Calculated properties

Compound; Symmetry; Method; Remark; net spin moment [μB per atom]; experiment
AlCuFeLiO4; P3m1, no. 156; r2SCAN+U; the magnetic order is undecided; 0.6; -
Zn2S3; I41/amd; r2SCAN+rVV10; -; 0.0; -
LaMnO7OsTh; Imm2, no. 44; r2SCAN+U; -; 0.0; -
Cr2NiIn; Cmm2; r²SCAN; -; 0.0; -
arsenopyrite-type rhodium diphosphide; -; r2SCAN+rVV10; -; 0.0; -
InN3Sc2; P-3m1, no. 164; r²SCAN; -; 0.0; -
CaH6Pt; P6_3mc, no. 186; r²SCAN; -; 0.0; -
Ba3Gd3La3NiSr4Te12; P1, no. 1; r²SCAN; the magnetic order is undecided; 0.9; -
B3Co10Ge; Fm-3m, no. 225; r²SCAN; -; 0.8; -
NbF (niobium monofluoride); P3_1, no. 144; r²SCAN; -; 0.0; -
Co2GaS6Ta; I-4m2, no. 119; r2SCAN+rVV10; the magnetic order is undecided; 0.0; -
Co3Ge3Zr; P2_1/m, no. 11; r²SCAN; the magnetic order is undecided; 0.0; -
Fe4GeTi3; Im-3m, no. 229; PBEsol; -; 0.0; -
As4Cu3Y2; P2_1/m, no. 11; r2SCAN+rVV10; -; 0.0; -
Ba6Ir5Ni5O30Rb4; P-3m1, no. 164; r²SCAN; the magnetic order is undecided; 0.4; -
FeMnSi5; P2_1/m, no. 11; r²SCAN; -; 0.0; -
CaC2 (calcium dicarbide); P2/m, no. 10; r²SCAN; -; 0.0; -
GeSnZr; P-1, no. 2; r²SCAN; -; 0.0; -
NaAlTe2; C2/c; r²SCAN; -; 0.0; -
Cu2O5V; C2/c, no. 15; r²SCAN; the magnetic order is undecided; 0.2; -
C4Co; P-3m1, no. 164; r2SCAN+rVV10; the magnetic order is undecided; 0.2; -
CuMoO3; C2/c, no. 15; r2SCAN+rVV10; -; 0.0; -
Ge3InN5; P2_1, no. 4; r²SCAN; -; 0.0; -
O6RuSiY; P-31c, no. 163; r²SCAN; -; 0.0; -
K3Sb2Sm; Ia-3, no. 206; r2SCAN+rVV10; 4f moments left out; 0.0; -
Si3Ti2Y2; C2/c, no. 15; r²SCAN; -; 0.2; -
FeGaMn2; Imm2, no. 44; r²SCAN; -; 0.0; FeGaMn2 (tetragonal Heusler (D0_22-type), I4/mmm): saturation moment per atom 0.1775 μB (5 K, magnetometry)
beta-tantalum oxide nitride; P2_1/c, no. 14; HSE06; -; 0.0; -
B2Ti3Y2; Pmmn, no. 59; r²SCAN; -; 0.0; -
Re2RuZn2P3; I4mm; r2SCAN+rVV10; the magnetic order is undecided; 0.1; -
GaNO6Zn2; Ima2, no. 46; r2SCAN+rVV10; -; 0.0; -
F7Ni2Y; P2_1/c, no. 14; r2SCAN+U; -; 0.0; -